First-principles data

PBEsol gives ordered In0.5Al0.5P0.5As0.5 (space group Cm, monoclinic) a mean atomic volume of 24.1 Å³/atom.
EAM (force field) predicts that Pt3Ni5 (space group R-3m) (at 2.5 GPa) has a mean atomic volume of 12.0 Å³/atom.
Experiment gives S (Fddd) at ambient pressure a volume of 25.52 Å³/atom (diffraction). LDA gives S (space group C2/m, monoclinic) (at 6 GPa) a mean atomic volume of 17.5 Å³/atom.
PET-OMat-S (machine-learned potential) gives Ga3NP2 (space group P3m1, trigonal) a mean atomic volume of 17.7 Å³/atom.
As measured, ClHg (I4/mmm) has a volume of 27.35 Å³/atom (diffraction). r2SCAN+D3(BJ) gives ClHg (space group I4/mmm, tetragonal) a mean atomic volume of 27.2 Å³/atom.
PBEsol gives CaI4K2 (space group I4/mmm, tetragonal) a mean atomic volume of 45.6 Å³/atom.
When unstrained LaCuO3 (R-3c) is measured, the volume is 11.54 Å³/atom (diffraction). PET-MAD-S 1.6 (machine-learned potential) predicts that LaCuO3 (space group R-3c) (-1% uniaxial strain along [11-20]) has a mean atomic volume of 11.3 Å³/atom.
PET-OMat-S (machine-learned potential) predicts that BaCo2O3 (space group Cmmm, orthorhombic) has a mean atomic volume of 15.5 Å³/atom.
PET-OMat-S (machine-learned potential) predicts that CoRu5Ta2 (space group P4/mmm, tetragonal) (-3% biaxial strain in the (100) plane) has a mean atomic volume of 14.0 Å³/atom.
PBEsol gives AsNiTi2 (space group P21/m, monoclinic) a mean atomic volume of 14.5 Å³/atom.
Measurements on NbSn2 (Fddd) at ambient pressure find a volume of 22.19 Å³/atom (diffraction). SevenNet-0 (machine-learned potential) gives NbSn2 (space group Fddd) (at 2 GPa) a mean atomic volume of 22.3 Å³/atom.
r2SCAN gives Se4V5 (space group I4/m, tetragonal) (+2.25% biaxial strain in the (001) plane) a mean atomic volume of 16.4 Å³/atom.
MACE-MPA-0 (machine-learned potential) predicts that CGeSi (space group I-4m2, tetragonal) (-1.5% biaxial strain in the (001) plane) (remark: doubtful: it relaxed to a cell whose proportions differ from the given one's by over 8%) has a mean atomic volume of 13.8 Å³/atom.
HSE06 predicts that La2LiMgRu2Si4 (space group C222, orthorhombic) (+1.5% biaxial strain in the (001) plane) has a mean atomic volume of 18.5 Å³/atom.
HSE12 predicts that IrNi5TaTi (space group Pmm2, orthorhombic) (-1.5% biaxial strain in the (010) plane) has a mean atomic volume of 11.9 Å³/atom.
MACE-MPA-0 (machine-learned potential) predicts that CoN2Sn2 (space group I4/mmm, tetragonal) (remark: doubtful: it relaxed to a cell whose proportions differ from the given one's by over 8%) has a mean atomic volume of 13.3 Å³/atom.
r2SCAN gives AgAl5Co4 (space group P4/mmm, tetragonal) a mean atomic volume of 12.2 Å³/atom.
PET-OMat-S+D3(BJ) (machine-learned potential) predicts that β-F2Kr (at 8 GPa) has a mean atomic volume of 15.8 Å³/atom.
SevenNet-l3i5 (machine-learned potential) predicts that SrLa2TaO6 (space group R-3) has a mean atomic volume of 16.0 Å³/atom.
When CoSe2 (Pa-3) at ambient pressure is measured, the volume is 16.76 Å³/atom (diffraction). rev-vdW-DF2 gives CoSe2 (space group C2/m, monoclinic) (at 9 GPa) a mean atomic volume of 16.2 Å³/atom.
PBEsol predicts that Cu2In2S5Zn (space group Cm, monoclinic) has a mean atomic volume of 20.5 Å³/atom.
PBEsol gives Ta5Mn4Ni (space group P4/mmm) (at 8 GPa) a mean atomic volume of 13.5 Å³/atom.
As measured, HfNi2 (Fd-3m) has a volume of 13.72 Å³/atom (diffraction). PBEsol gives cubic Laves phase HfNi2 a mean atomic volume of 13.3 Å³/atom.
rVV10 predicts that XeF4 (space group I4/m) has a mean atomic volume of 15.7 Å³/atom.
r2SCAN+D3(BJ) predicts that Hf2S4Se6Sn3 (space group P3m1, trigonal) has a mean atomic volume of 24.6 Å³/atom.
MACE-MPA-0 (machine-learned potential) predicts that AgCu4NiSn2 (space group Pmm2, orthorhombic) (-3% uniaxial strain along [010]) has a mean atomic volume of 14.8 Å³/atom.
r2SCAN predicts that ordered Cs0.5Rb0.5CuH2 (space group F-43m, cubic) has a mean atomic volume of 15.4 Å³/atom.
In the lab, Ba2CoO6W (Fm-3m) shows a volume of 13.33 Å³/atom (diffraction). PET-OMat-S (machine-learned potential) predicts that double perovskite Ba2CoO6W has a mean atomic volume of 13.9 Å³/atom.
HSE06 predicts that ZrIr6Al (space group P4/mmm) has a mean atomic volume of 14.6 Å³/atom.
rMS-RPBEl predicts that AlCu8 (space group I4/mmm, tetragonal) has a mean atomic volume of 11.8 Å³/atom.
PBEsol predicts that CrNi5Ti6 (space group Cmmm, orthorhombic) has a mean atomic volume of 13.1 Å³/atom.
PBEsol gives GaPtS8W4 (space group F-43m, cubic) a mean atomic volume of 17.9 Å³/atom.